At the MACE-MPA-0+D3(BJ) (machine-learned potential) level, Ba2Sc2O5 [P4/mmm] shows a formation energy of -3.3 eV/atom.
At the PET-OMat-S+D3(BJ) (machine-learned potential) level, trigonal AsSeCl [P3m1] (remark: without LO-TO splitting) shows a highest zone-center phonon frequency of 282 cm-1.
At the r2SCAN level, rhombohedral GaAlNP [R3m] (under 4 GPa) shows a change in volume of -3.242 %.
In experiments on unstrained ZnO (P63mc), the highest zone-centre phonon is 551.7 cm⁻¹ (single crystal, 10 K, inelastic neutron scattering). At the Tersoff (force field) level, ZnO [F-43m] (-2.4% uniaxial strain along [110]) (remark: without LO-TO splitting) shows a highest zone-center phonon frequency of 660 cm-1.
According to PET-OMAD-S (machine-learned potential), orthorhombic ordered MgP0.5As1.5 [Cmc21] has a volume of 24 Å³/atom.
According to HSE06, HfZrTi2Ni4Ge4 [Pm] (+3.38% shear strain between [010] and [001]) has a theoretical smallest direct gap of 0.696 eV, an energy relative to the unstrained cell of 5.197 meV/atom and a shear stress of 3.148 GPa.
In experiments on unstrained Sr4Ti3O10 (I4/mmm), the electronic permittivity is 4.7 (powder, infrared reflectivity fit). According to r2SCAN, n = 3 Ruddlesden–Popper Sr4Ti3O10 (-1.6% (110) biaxial strain) has a lowest optical phonon at the zone centre (negative if imaginary) of 44.99 cm⁻¹, a mean electronic relative permittivity of 5.088 and a long-wavelength refractive index (mean over directions) of 2.256.
In the lab, Sb2Se3 (Pnma) shows a band gap of 1.2 eV (orthorhombic). According to EV93, antimonselite (antimony selenide) has a theoretical band gap of 1.2 eV.
At the PBEsol level, cubic MoSnO4 [P213] (biaxially strained by +3% in the (001) plane, cell otherwise fixed) shows a lowest optical phonon at the zone centre (negative if imaginary) of 36.43 cm⁻¹, a mean electronic relative permittivity of 4.457 and a long-wavelength refractive index (mean over directions) of 2.111.
At the PET-OMAD-S (machine-learned potential) level, TaWNbRu [F-43m] shows a volume of 16 Å³/atom.
According to PBEsol, TaRhPb [F-43m] has a static dielectric constant of 31.
According to r2SCAN, orthorhombic BaSrPdAg [Amm2] (biaxially strained by +2% in the (001) plane, cell otherwise fixed) (remark: without LO-TO splitting) has a highest zone-center phonon frequency of 118 cm-1.